First-principles data

Boltzmann equation in r2SCAN+U run on W4SiO12 (C2/c, No. 15), temperature: 300 (remark: without scattering by spins) finished: mean lattice thermal conductivity in r2SCAN+U at 300 K = 0.93 W/(m K), lattice thermal conductivity in its worst direction at 300 K by the Boltzmann equation in r2SCAN+U = 0.88 W/(m K), ratio of the best direction's lattice thermal conductivity to the worst's at 300 K by the Boltzmann equation in r2SCAN+U = 1.13
DFT-r2SCAN run on Mo2CH (P-3m1, No. 164) finished: bulk modulus = 270 GPa
the RPA on the bulk modulus (on r2SCAN's orbitals) run on Au2S (Pn-3m, No. 224) finished: bulk modulus by the RPA = 80 GPa; vs experimental value: bulk modulus 18.6 GPa (cubic cuprite-type, powder, 300 K, diamond-anvil cell synchrotron XRD)
DFT-r2SCAN run on ordered Sn0.5Ge0.5 (F-43m, No. 216) finished: formation energy = 0.03 eV per atom
DFT-r2SCAN run on ZnGa3Al2As6 (P31m, No. 157) finished: magnetic moment = 0.00 μB per atom
DFT-HSE06 run on Al6WO12 (P1) finished: formation energy = -2.85 eV per atom
optB86b-vdW run on InTeI (Pmmn, No. 59) finished: magnetic moment = 0.00 μB per atom
DFT-HSE06 run on LaSiBO5 (Pc) finished: theoretical least direct gap = 6.91 eV, density = 4.53 g/cm³, energy above competing phases = 113 meV/atom
Boltzmann equation in PET-MAD, on a structure that the potential relaxed and DFT didn't run on IrGaSi (Aea2, No. 41), temperature: 300 finished: share of the lattice thermal conductivity that is tunnelling between modes at 300 K by the Boltzmann equation in a learned potential = 6.00 %, share of the heat-carrying phonons' scattering that is by four-phonon collisions at 300 K by the Boltzmann equation in a learned potential = 3.0 %, free path beyond which half of the heat is carried at 300 K by the Boltzmann equation in a learned potential = 45.3 nm, lattice thermal conductivity along a at 300 K by the Boltzmann equation in a learned potential = 4.32 W/(m K), lattice thermal conductivity along b at 300 K by the Boltzmann equation in a learned potential = 4.58 W/(m K), lattice thermal conductivity along c at 300 K by the Boltzmann equation in a learned potential = 4.30 W/(m K)
r2SCAN+rVV10 run on HfTeSe (P6_3mc, No. 186) finished: magnetic moment = 0.00 μB per atom
DFT-r2SCAN run on Ag3IO6 (C2/m, No. 12) finished: density = 6.41 g/cm³, energy above competing phases = 62 meV/atom, cohesive energy = 2.87 eV/atom, states at Fermi level = 0.30 per eV per atom
DFT-r2SCAN run on Ba3TeO6 (I4/m, No. 87) finished: magnetic moment = 0.00 μB per atom
r2SCAN+rVV10 run on ThSnN (P4/nmm, No. 129) finished: formation energy = -1.40 eV per atom
DD-r2SCANH with spin-orbit coupling run on KInSe (Pmn2_1, No. 31) finished: theoretical band gap = 1.96 eV
r2SCAN+U run on SnV4O9 (P4/n, No. 85) finished: density = 4.49 g/cm³
DFT-r2SCAN run on ZnVO3 (Cc, No. 9) finished: formation energy = -2.18 eV per atom